r2SCAN+rVV10 predicts that Cu2 Ge1 Pb1 S4 (space group #152) has an electron effective mass of 1.36 m₀.

DFT-r2SCAN gives Mg3Pd13Sb2 (space group P4/mmm) a ΔH_f of -0.5 eV atom⁻¹.

r2SCAN+rVV10 predicts that Rb2TiF6 (space group P-3m1) has a total magnetic moment per atom of 0.0 μ_B/atom.

HSE06, with the vacuum from r2SCAN+rVV10 gives the (0001) surface of ThNF (space group R-3m) an E_vac − E_VBM (HSE06) of 4.61 eV and an electron affinity χ calculated with HSE06 of 1.32 eV.

DFT-HSE06 predicts that O1 S1 Th1 (space group #129) has a volume of 18 Å³/atom. Experimentally, it has a volume of 17.66 Å³/atom (diffraction).

DFT-PBE predicts that Ni1 Pt2 Zn1 (space group #123) has a largest local moment of 0.62 μB, a volume magnetization μ_0M of 0.19 T, an absolute DOS spin polarization at E_F of 7 % and a magnetic energy difference ΔE = E_other − E_FM (lowest-energy other order) of 12 meV per magnetic atom.

r2SCAN+rVV10 predicts that Ac3 Ni4 Si4 (space group #139) has a volumetric mass density of 7.46 g/cc, a formation energy with respect to competing phases of 54 meV/atom, a cohesion energy of 5.23 eV atom⁻¹ and a total density of states (TDOS) at E_F of 0.57 per eV per atom.

RPBE gives the (001) surface of DyCo4B4 (space group P42/nmc) a H adsorption energy (RPBE) of -0.68 eV, a CH₃ adsorption energy (RPBE) of 0.57 eV and a RPBE adsorption energy of H relative to that of CH₃ of -1.25 eV.

optB86b-vdW gives Cu2GeI4 (space group P2/m) a volume of 31 Å³/atom.

DFT-r2SCAN gives Ga2 Ni2 Si1 (space group #139) a volumetric mass density of 7.37 g/cc, a formation energy with respect to competing phases of 222 meV/atom, a cohesion energy of 4.13 eV atom⁻¹ and a total density of states (TDOS) at E_F of 0.52 per eV per atom.

r2SCAN+rVV10, against HSE06's band edges predicts that P on S's site in Tm2TeS2 (space group Immm) (remark: 4f levels left out) has an ionisation energy of the defect's deepest level with respect to the closer band edge of 0.66 eV and a dopant's acceptor transition level relative to the VBM of 0.66 eV.

DFT-PBE predicts that NbCuGa2 (space group P4/mmm) has a volume of 15 Å³/atom.

r2SCAN+rVV10 predicts that a (001)-oriented marcasite-type RuSb₂ surface has a surface energy per unit area of 1.6 J/m².

HSE (33% exact exchange) defect energies in mass action predicts that AlSb:Zn (N_Zn = 10^18.7 cm⁻³, T_growth = 700 °C, anion share = 0.9) has a log10 p (cm^-3) of 18.70 and a solute supersaturation Δμ of -0.533 eV.

HSE06+D3 gives defect chalcopyrite HgIn₂Se₄ a total magnetic moment per atom of 0.0 μ_B/atom.

r2SCAN+rVV10 gives Ac2 In1 Tl1 (space group #221) a ΔH_f of -0.5 eV atom⁻¹.

DFT-r2SCAN predicts that Co1 O3 Rh1 (space group #33) has a rigidity modulus of 142 GPa and a Young's modulus of 362 GPa.

HSE06+D3 predicts that Cl1 Mo1 S1 (space group #216) has a calculated direct band gap of 1.91 eV, a volumetric mass density of 5.01 g/cc and a formation energy with respect to competing phases of -22 meV/atom.

r2SCAN+rVV10 gives Cu1 O1 P1 Th1 (space group #129) a volumetric mass density of 9.13 g/cc, a formation energy with respect to competing phases of -54 meV/atom, a cohesion energy of 6.43 eV atom⁻¹ and a total density of states (TDOS) at E_F of 0.04 per eV per atom.

VASP (PBEsol with hybrid band edges) predicts that GaSb, doped with 10^19.8 cm⁻³ Be, grown at 695 °C with anion share 0.9 has a log10 p (cm^-3) of 19.80, an acceptor transition level relative to the VBM of 0.0101 eV and a solute supersaturation Δμ of -0.142 eV.

DFT-r2SCAN predicts that Cu11 Sb2 V3 (space group #99) has a ΔH_f of 0.0 eV atom⁻¹.

DFT-r2SCAN predicts that Co1 Ga1 Ge1 Ni1 (space group #4) has a volumetric mass density of 8.91 g/cc, a formation energy with respect to competing phases of 49 meV/atom, a cohesion energy of 4.23 eV atom⁻¹ and a total density of states (TDOS) at E_F of 0.24 per eV per atom.

DFT-r2SCAN gives hydrogen in an interstitial position in Ca5 Pt2 Sb1 (space group #140) a binding energy E_b of one inserted H atom of 0.94 eV, a V(host + one H atom) − V(host) of -5.2 Å^3 and a Δμ_tot of the cell upon incorporation of a single H atom of 0.00 μB.

Our DFT code (r2SCAN) gives Ge:Ga ([Ga] = 10^20.22 cm⁻³) grown at 900 °C (remark: in holes, at the solubility limit) a log10 of the maximum achievable doping in cm⁻³ of 20.94.